Computed values

- rhombohedral In2O3(0001) surface, 9.6 Å film: rSCAN EA 4.63 eV; vs measured: In2O3 (Ia-3): electron affinity 4.5 eV
- Ti3MoN2(100) surface in Imm2, 4.2 Å film: PBEsol density of states within about 0.2 eV of the Fermi energy 0.840 states/eV per atom
- Ge4S2SeTe in Pm, 2D sheet, 1 layer: rev-vdW-DF2 average nearest-neighbor distance 2.517 Å, vertical height h between the lowest and highest atoms 8.474 Å, lattice parameter a 3.929 Å, b 4.236 Å
- monoclinic InGaO3 in C2/m, (001) surface, 11.8 Å film: PBEsol EA 5.94 eV
- Ag3NbS4 in P-43m: PBE V/N 27.9 Å³/atom
- Sc2Se2Te in R3m, sheet, 3 layers: HSE06 theoretical minimum direct energy gap 1.672 eV
- SrSnSe2 in R-3m, (11-20) surface, 8.8 Å film: LAK (remark: doubtful: it includes the strain energy of another functional's geometry) E_surf 0.36 J m-2
- Sb2Se2Te in R3m: r2SCAN+D3(BJ) lattice parameter a 4.110 Å, lattice parameter c 29.52 Å; vs measured: a = 4.112, c = 29.495 Å (diffraction)
- GaAlBi2 in P3m1, neutral aluminum self-interstitial (Al_i), 36-atom cell: PBEsol maximum host-atom displacement 0.108 Å
- Cd6SSe3Te2 in P3m1, phosphorus-on-tellurium substitution (P_Te) (site 2 of 2), 1 in 6: r2SCAN (remark: doubtful) net spin magnetization integrated over the cell 0.321 Bohr magnetons, largest local magnetic moment (spin contribution) 0.041 Bohr magnetons
- HfPdAl in F-43m, silver-on-palladium substitution (Ag_Pd), 25% Ag: SCAN (remark: doubtful) density of states within about 0.4 eV of the Fermi energy 0.938 states/eV per atom
- TaVRu2 in P4/mmm: PET-OMat-S (machine-learned potential) V/N 14.8 Å³/atom
- CrSiTe3, 2D sheet: WC largest local magnetic moment (spin contribution) 2.880 Bohr magnetons
- rock-salt InN in Fm-3m: PBEsol (remark: doubtful) density of states within about 0.4 eV of the Fermi energy 0.046 states/eV per atom
- LuGa3 in Pm-3m, neutral gallium vacancy (V_Ga), 32-atom cell, Ga-rich: MACE-MPA-0 (machine-learned potential) E_form 1.05 eV
- MnBi2Te4 in R-3m, copper-on-manganese substitution (Cu_Mn), 1 in 4: PBE+D3(BJ) lattice parameter a 4.251 Å, lattice parameter c 40.15 Å, average distance from the impurity site to the 6 nearest atoms 2.821 Å, ΔV_atom/V_atom -1.844 %